Calculated properties

As₄O₄SeTe (No. 12) by PBE → mean bond length between the As site and its 4 nearest neighbours 2.259 Å
SrPbTi₂O₆ (No. 25), uniaxial strain ε = +2.4% along [010] by SevenNet-l3i5 (machine-learned potential) → volume 13.9 Å³/atom
HfTiTe₆, sheet by PBE (remark: doubtful: it includes the strain energy of another functional's geometry) → formation enthalpy -0.54 eV/atom
InGa₂N₃ (No. 8), uniaxial strain ε = -1% along [010] by PW91 (remark: doubtful) → directionally averaged hole effective mass (harmonic mean) 0.186 m_0
Ti2ZnSn (Pmmm) by r²SCAN+rVV10 → volume 16.9 Å³/atom
In₂GaP₂As (No. 8) by r²SCAN+rVV10 (remark: doubtful: it includes the strain energy of another functional's geometry) → formation enthalpy -0.34 eV/atom
CdZn₃S₃Se (No. 160), uniaxial strain ε = -1.5% along [0001] by Stillinger-Weber (force field) → E(ε) − E(0) 1.678 meV/atom, longitudinal stress in uniaxial tension (+) or compression (−) -1.618 GPa
BaAl₂HfO₆ (No. 121) by r2SCAN → calculated density 7.246 g/cm3, mean nearest-neighbor separation 2.013 Å, lattice parameter a 5.313 Å, c-axis lattice parameter 7.564 Å, mean bond length between the Hf site and its 4 nearest neighbours 2.097 Å
GeSi₅ (No. 156), uniaxial [0001] strain of +2%, laterally clamped by GFN1-xTB (tight binding) → effective mass of electrons 0.32 m_0
TaTi₃Si₃Ge (No. 25), biaxially strained by +1.2% in the (001) plane by PBEsol → density of states N(E) averaged over approximately EF ± 0.2 eV 0.613 states/eV per atom, E(ε) − E(0) 1.987 meV/atom, ⟨σ∥⟩ (tension positive) 1.829 GPa
Li2TaNbO6 (C2/m), -2.4% uniaxial strain along [100] by PBEsol → calculated lowest direct band-gap energy E_dir 3.763 eV
CuInSn₂P₄ (No. 82) by PET-OMAD-S (machine-learned potential) → isotropic shear modulus μ (Hill approximation) 30.99 GPa, Young's modulus (Voigt–Reuss–Hill average) 81.22 GPa, C11 97.06 GPa, C12 58.12 GPa, C13 58.73 GPa, C33 98.06 GPa
PtNi₇Ge₂Si₆ (No. 6) by RPBE (remark: doubtful: it includes the strain energy of another functional's geometry) → formation enthalpy -0.38 eV/atom
ScSbSe₂Te (No. 160) by LDA (VWN) → directionally averaged hole effective mass (harmonic mean) 0.786 m_0
SnSi₄C₅ (No. 119) by LDA (remark: doubtful: it includes the strain energy of another functional's geometry) → formation enthalpy 0.00 eV/atom
Ag₂Nb₄O₁₁ (No. 12) by rev-vdW-DF2 → calculated lowest direct band-gap energy E_dir 1.642 eV [measured: Ag2Nb4O11 (R3c): smallest direct gap 3.3 eV (powder, UV-visible diffuse reflectance)]
MgCd₃Zn₂S₆ (No. 156), uniaxial strain ε = -1.5% along [1-100] by PBE → volume 23.3 Å³/atom
PbSi₂S (No. 8), at 4.5 GPa by rev-vdW-DF2 (remark: doubtful) → density of states N(E) averaged over approximately EF ± 0.4 eV 0.309 states/eV per atom
Ga₂Al₃N₅ (No. 160) by SevenNet-l3i5 (machine-learned potential) → C44 87.86 GPa
rhombohedral Sb, at 2 GPa by PBE → volume strain εV -5.126 %
ZrGe₂N₄ (No. 160) by PBE (remark: doubtful) → directionally averaged hole effective mass (harmonic mean) 1.278 m_0
HfMoTiN₃ (No. 44), biaxially strained by +2% in the (001) plane by PBE → volume 10.8 Å³/atom
C14 TiZn2 (P63/mmc) by LDA (remark: doubtful) → density of states N(E) averaged over approximately EF ± 0.4 eV 1.098 states/eV per atom
InGaSbN₃ (No. 107) by r2SCAN → density of states N(E) averaged over approximately EF ± 0.2 eV 0.209 states/eV per atom